DFT results

Hf1 Rh6 Sb1 in P4/mmm, #123, neutral antimony-site vacancy, 32-atom cell, from the pure elements by LDA (remark: doubtful: it includes the strain energy of another functional's geometry) -> formation energy 4.32 eV
H1 Mg1 N1 in Ama2, #40, (110) face, 3.5 Å film by PBEsol -> electron affinity 2.51 eV
rubidium hexabromotellurate in I4/m, #87, (101) face, 6.2 Å film by HSE06 -> theoretical band gap 3.13 eV [measured: bulk Rb2TeBr6 (Fm-3m): optical gap = 2.07 eV (powder, UV-visible absorption edge)]
Al3 As1 Sb2 in P63mc, #186, neutral interstitial antimony, 48-atom cell by r2SCAN -> largest shift of a host atom 1.662 Å